First-principles data

Calculations on Cs₂CuCl₄ in Pnma with r2SCAN+D4 yield a volume of 32.5 Å³/atom. In the lab, it shows a volume of 32.86 Å³/atom (diffraction). Calculations on IrSe₂ in Pnma with rVV10 yield a volume of 20.9 Å³/atom. In experiments on it, the volume is 19.35 Å³/atom (diffraction). Calculations on Cs₂HgSn₃Se₈ in P2₁2₁2₁ with HSEsol yield a volume of 33.7 Å³/atom. Measurements on it find a volume of 33.20 Å³/atom (293 K, diffraction). With B3LYP, we obtain for GdAlO3 perovskite in Pnma a volume of 10.6 Å³/atom. As measured, it has a volume of 10.38 Å³/atom (295 K, diffraction). Calculations on tetragonal Na3PS4 in P-421c with rVV10 yield a volume of 21.3 Å³/atom. Experimentally, it has a volume of 21.44 Å³/atom (300 K, diffraction). With HSEsol, we obtain for rock-salt YbSe in Fm3̄m a volume of 25.4 Å³/atom. Experimentally, it has a volume of 22.67 Å³/atom (diffraction). Calculations on BGO (Bi₄Ge₃O₁₂) with rVV10 yield a volume of 15.8 Å³/atom. As measured, Bi4Ge3O12 (I-43d) has a volume of 15.34 Å³/atom (diffraction). Calculations on klockmannite CuSe with vdW-DF2 yield a volume of 22.9 Å³/atom. As measured, CuSe (P63/mmc) has a volume of 19.31 Å³/atom (diffraction). With B3LYP, we obtain for K₂Si₄O₉ in P6₃/m a volume of 12.4 Å³/atom. In experiments on it, the volume is 12.00 Å³/atom (diffraction). Calculations on rutile SnO₂ with BLYP yield a volume of 13.0 Å³/atom. Experiment gives it a volume of 11.92 Å³/atom (diffraction). Calculations on MgNi₃C in Pm3̄m with BLYP yield a volume of 11.6 Å³/atom. With rVV10, we obtain for PbFeO(BO3) in Pnma a volume of 12.5 Å³/atom. Measurements on it find a volume of 12.43 Å³/atom (diffraction). Calculations on AuSe in C2/m with r2SCAN+D3 yield a volume of 23.6 Å³/atom. Measurements on it find a volume of 23.02 Å³/atom (diffraction). With revPBE, we obtain for Sr₂Nb₂O₇ in Cmc2₁ a volume of 14.7 Å³/atom. When it is measured, the volume is 13.58 Å³/atom (diffraction). With AM05, we obtain for rock-salt CaS in Fm3̄m a volume of 22.5 Å³/atom. In experiments on it, the volume is 23.03 Å³/atom (diffraction). With r2SCANh, we obtain for A15 Cr₃Ga a volume of 15.1 Å³/atom. In the lab, it shows a volume of 12.58 Å³/atom (diffraction).